Simulation summary

r2SCANh run on F₂HgO₄Zr₂ in C2/m, monoclinic finished: volume = 12.5 Å³/atom
DFT (r2SCAN) run on In₃ZnZr₅ in P6₃/mcm, hexagonal finished: volume = 21.6 Å³/atom
DFT (r2SCAN) run on BaCaZn₂ in Pmmn, orthorhombic finished: formation energy = -0.19 eV/atom
DFT (r2SCAN) run on BeLi₄O₄Zn in C2, monoclinic finished: volume = 9.1 Å³/atom
DFT (r2SCAN) run on Fe₃LiN in P4/mmm, tetragonal finished: formation energy = -0.01 eV/atom
DFT (LDA) run on CoOSeSr in P6₃mc, hexagonal, compare: mixture finished: volume in LDA = 17.94 Å³ per atom, formation energy in LDA = -1.551 eV per atom, largest moment on an atom in LDA = 1.61 μB
r2SCAN+rVV10 run on Ge₅Rb₂S₁₁ in P1, triclinic finished: volume = 24.5 Å³/atom
r2SCAN+U run on Ni₆O₁₁U₂ in P4/mmm, tetragonal finished: density = 7.15 g/cm³, energy above competing phases = 54 meV/atom
r2SCAN+rVV10 run on Cl₄CrK₂ in P4/mmm, tetragonal finished: volume = 28.8 Å³/atom
DFT (r2SCAN) run on Bi₂GdIO₄ in P4/mmm, tetragonal finished: formation energy = -2.06 eV/atom
DFT (PBE) run on GeLiRu in P4/nmm, tetragonal finished: volume = 16.6 Å³/atom
DFT (r2SCAN) run on K₃NiO₅Sb in C2/m, monoclinic finished: volume = 13.8 Å³/atom
DFT (r2SCAN) run on double perovskite GdO₆Sr₂Ta finished: volume = 14.3 Å³/atom
DFT (r2SCAN) run on BaCuSi₃ in I4mm, tetragonal finished: magnetic moment = 0.00 μB/atom
DFT (r2SCAN) run on Ni₉Ta₂Zn in P-3m1, trigonal finished: density = 11.34 g/cm³, energy above competing phases = 18 meV/atom, cohesive energy = 5.21 eV/atom, states at Fermi level = 0.12 per eV per atom
r2SCAN+U+rVV10 run on AsCl₅Mg₂Mn₂ in P-3m1, trigonal finished: formation energy = -1.56 eV/atom
r2SCAN+U run on gillespite-type BaCrO₁₀Si₄ (remark: the magnetic order is undecided) finished: largest atomic moment = 3.01 μB, magnetisation = 0.00 T, lead of parallel spins over the best other order = 0.0 meV per magnetic atom
DFT (r2SCAN) run on AlLiSi₂Sr₂ in Pnma, orthorhombic finished: density = 3.12 g/cm³, energy above competing phases = 55 meV/atom, cohesive energy = 3.45 eV/atom, states at Fermi level = 0.02 per eV per atom
DFT (r2SCAN) run on Mg4CdSeS4 in I-4 finished: formation energy = -1.44 eV/atom
DFT (r2SCAN) run on Au₂K₂S₄Sn in C222, orthorhombic finished: volume = 27.3 Å³/atom [observed: Au2K2S4Sn (P-1): volume = 26.85 Å³/atom (diffraction)]
PBEsol, quasi-harmonic to first order run on Rb2NiBr6 in Fm-3m finished: mean linear thermal expansion at 300 K by PBEsol = 47.6 10⁻⁶/K, mean Grüneisen parameter at 300 K by PBEsol = 1.43, thermal pressure coefficient at 300 K by PBEsol = 1.99 MPa/K
DFT (r2SCAN) run on CoFeBO4 in Pnma finished: density = 4.96 g/cm³, energy above competing phases = 9 meV/atom, cohesive energy = 5.72 eV/atom
r2SCAN+rVV10 run on MgSn2Cl6 in R-3 finished: magnetic moment = 0.00 μB/atom
DFT (r2SCAN) run on AlFe₈Rh₃ in Imm2, orthorhombic finished: volume = 12.6 Å³/atom